Simulation summary

Q: What does MS1 give for YPdSn (P-62m) (fixed LaPdSn cell)?
A: The N(E) within ~0.2 eV of E_F is 0.411 states/eV per atom.

Task: estimate the DFT (PBEsol) result for LuIr4Au (F-43m).
Answer: N(E) within ~0.2 eV of E_F 1.100 states/eV per atom, Hill-averaged shear modulus G_H 67.61 GPa, E_Hill 185.6 GPa, elastic modulus C11 294.6 GPa, elastic modulus C12 216.0 GPa and elastic modulus C44 97.24 GPa

Q: What does r2SCAN meta-GGA give for Sc3MgO (Pm-3m)?
A: The N(E) within ~0.2 eV of E_F is 0.520 states/eV per atom, the ħω_p (directional average) is 2.843 eV and the ⟨ρλ⟩ (orientational average) is 20.27 10⁻¹⁶ Ω m².

Task: estimate the MS1 result for Ti2Si (P-62m).
Answer: N(E) within ~0.2 eV of E_F 0.563 states/eV per atom

Q: What does rSCAN give for MgZrIrNi (F-43m)?
A: The N(E) within ~0.2 eV of E_F is 0.588 states/eV per atom and the mean Fermi velocity ⟨v_F⟩ is 4.990 10⁵ m/s.

Q: What does DFT-LDA give for Cu3SbS4 (P-43m)?
A: The N(E) within ~0.2 eV of E_F is 0.252 states/eV per atom.

Q: What does HISS give for AgPd5Al4 (P4/mmm)?
A: The N(E) within ~0.2 eV of E_F is 0.226 states/eV per atom.

Task: estimate the optB88-vdW result for ScZrRh6 (P4/mmm).
Answer: N(E) within ~0.2 eV of E_F 0.951 states/eV per atom

Task: estimate the AM05 result for Pd2Te (P6_3/mmc).
Answer: N(E) within ~0.2 eV of E_F 0.596 states/eV per atom

Task: estimate the DFT-LDA result for Y2CuAl (P4/mmm).
Answer: N(E) within ~0.2 eV of E_F 0.694 states/eV per atom and mean Fermi velocity ⟨v_F⟩ 3.251 10⁵ m/s

Q: What does OFR2 give for ordered Mg2PtSn0.5Ge0.5 (P-6m2)?
A: The N(E) within ~0.2 eV of E_F is 0.200 states/eV per atom.

Task: estimate the HSE06 hybrid DFT result for HfTaNbCu (F-43m).
Answer: N(E) within ~0.2 eV of E_F 0.660 states/eV per atom, mean Fermi velocity ⟨v_F⟩ 4.266 10⁵ m/s, Hill-averaged shear modulus G_H 57.73 GPa, E_Hill 154.3 GPa, elastic modulus C11 210.3 GPa and elastic modulus C12 130.4 GPa

Q: What does WC give for ScW2B6 (P6/mmm) (remark: doubtful)?
A: The N(E) within ~0.2 eV of E_F is 0.369 states/eV per atom.

Task: estimate the DFT (PBEsol) result for Ti2GaC (R3m).
Answer: N(E) within ~0.2 eV of E_F 0.322 states/eV per atom, mean Fermi velocity ⟨v_F⟩ 4.468 10⁵ m/s, Hill-averaged shear modulus G_H 111.3 GPa, E_Hill 267.3 GPa, elastic modulus C11 319.1 GPa and elastic modulus C12 76.03 GPa

Task: estimate the HSE06 hybrid DFT result for Ta3Mo5 (Im-3m) (on the lattice of V3Mo5).
Answer: N(E) within ~0.2 eV of E_F 0.347 states/eV per atom

Q: What does PBEsol+SOC give for CoNiO3 (R-3)?
A: The N(E) within ~0.2 eV of E_F is 0.446 states/eV per atom, the highest spin moment of any atom is 0.790 μB and the largest single-atom μ_orb (magnitude) is 0.057 μB.

Q: What does r²SCAN+rVV10 give for TiRh2Al (P4/mmm)?
A: The N(E) within ~0.2 eV of E_F is 0.659 states/eV per atom and the mean Fermi velocity ⟨v_F⟩ is 3.349 10⁵ m/s.

Q: What does DFT-LDA give for antiperovskite Sc3InN (ε_[111] = -1%, uniaxial)?
A: The N(E) within ~0.2 eV of E_F is 0.438 states/eV per atom, the elastic strain energy is 1.199 meV atom⁻¹ and the uniaxial stress (tension positive) is -2.215 GPa.

Task: estimate the r2SCAN meta-GGA result for SrIn5 (F-43m) (remark: doubtful).
Answer: N(E) within ~0.2 eV of E_F 0.471 states/eV per atom

Q: What does HSE06 hybrid DFT give for Nb2V3Al (R-3m) (under biaxial strain of +1.2% in the (11-20) plane)?
A: The N(E) within ~0.2 eV of E_F is 0.780 states/eV per atom, the elastic strain energy is 3.020 meV atom⁻¹ and the average in-plane stress (tensile positive) is 2.550 GPa.

Q: What does r2SCAN meta-GGA give for Co5Al4Pb (P4/mmm)?
A: The N(E) within ~0.2 eV of E_F is 0.483 states/eV per atom.

Q: What does HSE06 hybrid DFT give for NbIrCo (P63/mmc) (+3.6% uniaxial strain along [11-20], other dimensions held)?
A: The N(E) within ~0.2 eV of E_F is 0.531 states/eV per atom, the elastic strain energy is 25.62 meV atom⁻¹ and the uniaxial stress (tension positive) is 16.11 GPa.

Task: estimate the r²SCAN+SOC result for Mg4RhPd2Au (R-3m) (+2% axial strain along [0001] at fixed cross-section).
Answer: N(E) within ~0.2 eV of E_F 0.405 states/eV per atom, elastic strain energy 3.601 meV atom⁻¹ and uniaxial stress (tension positive) 3.575 GPa

Q: What does r2SCAN meta-GGA give for Sc2AlSiGe (Imm2)?
A: The N(E) within ~0.2 eV of E_F is 0.463 states/eV per atom.

Q: What does r2SCAN meta-GGA give for hcp indium?
A: The N(E) within ~0.2 eV of E_F is 0.463 states/eV per atom, the mean Fermi velocity ⟨v_F⟩ is 14.00 10⁵ m/s, the ħω_p (directional average) is 10.23 eV, the intraband plasma frequency ω_p (E ∥ ab) is 9.811 eV, the c-axis Drude plasma frequency is 11.03 eV and the ⟨ρλ⟩ (orientational average) is 7.391 10⁻¹⁶ Ω m².
Experimentally, In (I4/mmm) has a plasma energy of 10.9 eV (unrestricted Drude plus two-Lorentz fit).

Q: What does HSE06+D3(BJ) give for 3R-NbSe2 (R3m)?
A: The N(E) within ~0.2 eV of E_F is 0.677 states/eV per atom and the mean Fermi velocity ⟨v_F⟩ is 3.351 10⁵ m/s.

Q: What does optB88-vdW give for Sc2Ni2Ga (Immm)?
A: The N(E) within ~0.2 eV of E_F is 0.709 states/eV per atom.

Q: What does DFT-LDA give for ordered Ge0.75Sn0.25 (R-3m)?
A: The N(E) within ~0.2 eV of E_F is 0.064 states/eV per atom.

Task: estimate the HSE06 hybrid DFT result for PtPdNi2Si2 (P4mm) (+1.6% axial strain along [001] at fixed cross-section).
Answer: N(E) within ~0.2 eV of E_F 0.109 states/eV per atom, elastic strain energy 3.630 meV atom⁻¹ and uniaxial stress (tension positive) 5.834 GPa

Q: What does DFT (PBEsol) give for BaRh3B2 (P6/mmm)?
A: The N(E) within ~0.2 eV of E_F is 0.312 states/eV per atom, the Hill-averaged shear modulus G_H is 101.0 GPa, the E_Hill is 258.4 GPa, the elastic modulus C11 is 333.6 GPa, the elastic modulus C12 is 128.0 GPa and the elastic modulus C13 is 109.4 GPa.

Q: What does r2SCAN meta-GGA give for PdPtSi2 (Pmn2_1)?
A: The N(E) within ~0.2 eV of E_F is 0.254 states/eV per atom.

Q: What does DFT-LDA give for AgY2ScC (P4/mmm) (fixed MgY2ScC cell)?
A: The N(E) within ~0.2 eV of E_F is 1.182 states/eV per atom.